Calculated properties

At the DFT-PBEsol level, a (0001) slab of trigonal iron cobalt germanide (Fe$_{3}$Co$_{4}$Ge$_{2}$) (space group P$\bar{3}$m1) (t$_{film}$ = 7.4 Å) shows a surface energy of 2.5 J m-2.
According to DFT-PBEsol, monoclinic Pt-Ni-Cu compound PtNi$_{2}$Cu$_{3}$(010) surface (space group Cm) (t$_{film}$ = 7.8 Å) has a magnetization M of 0.2 μ_B/atom.
At the DFT-r2SCAN level, a gallium substitutional on germanium in orthorhombic EuHgGeSe$_{4}$ (space group Ama2) (1-in-4 replacement) shows a total spin moment m$_{s}$ of the cell of 27 μ_B and a maximum spin magnetic moment on a single atom of 6.757 μ_B.
According to SevenNet-l3i5 (machine-learned potential), monoclinic indium gold bismuth antimonide (In$_{3}$Au$_{6}$Bi$_{2}$Sb) (space group Cm) has a polycrystalline shear wave velocity of 0.878 km/s and a θ$_{D}$ from elastic constants of 102.2 K.
According to DFT-HSE06, orthorhombic Zr-Nb-Ta-Au compound ZrNbTaAu$_{2}$ (space group Cmcm) has a cell volume per atom of 18 Å3/atom.
At the TM level, a (001)-cut slab of radium gold oxide (Ra$_{2}$AuO$_{3}$) (around 13 Å in thickness, indices relative to the ordered structure's axes, outermost Ra exchanged for Sr) shows a density of states N(E) averaged over approximately E$_{F}$ ± 0.2 eV of 0.073 states/eV per atom.
According to DFT-PBEsol, tetragonal Ti-Ru-Ag compound Ti$_{4}$RuAg (space group P4/mmm) has a formation energy per atom of -0.3 eV per atom.
According to DFT-PBEsol, hexagonal La-Hf-Au-Ga compound LaHfAu$_{2}$Ga$_{2}$(11$\bar{2}$0) surface (space group P$\bar{6}$m2) (t$_{film}$ = 6.7 Å) has a surface energy of 1.5 J m-2.
At the rVV10 level, monoclinic vanadium manganese selenide (VMn$_{2}$Se$_{3}$) (space group Pm) shows an a of 7.100 angstrom, a lattice constant b of 3.571 angstrom and a c-axis lattice parameter of 9.773 angstrom.
Experiment gives bulk BaH2TeO2F4 (Pmn21) an optical gap of 5.9 eV. At the HISS level, orthorhombic BaH$_{2}$TeO$_{2}$F$_{4}$(100) surface (space group Pmn2$_{1}$) (t$_{film}$ = 12.3 Å) shows a computed E$_{g}$^dir of 7.104 eV.
At the DFT-PBEsol level, a (110)-cut slab of Nb-Rh-Al compound NbRh$_{2}$Al$_{3}$ (around 8 Å in thickness, indices relative to the ordered structure's axes, outermost Al exchanged for Cu) shows a mean distance to the closest neighbouring atom of 2.513 angstrom, an out-of-plane distance between the outermost atoms of 6.280 angstrom and a nearest-neighbor distance between a substituted site and the rest of the film of 2.551 angstrom.
According to HSEsol, TiNiAl5 (space group Cm) has a density of states N(E) averaged over approximately E$_{F}$ ± 0.4 eV of 0.363 states/eV per atom.